DFT results

HfCrGa5 in P4/mmm by r2SCAN -> net spin moment 0.00 μB per atom
NiPt in P2 by r2SCAN -> net spin moment 0.60 μB per atom [experimental value: Ni0.5Pt0.5 (alloy, Fm-3m): saturation moment per atom = 0.22 μB (average moment per atom)]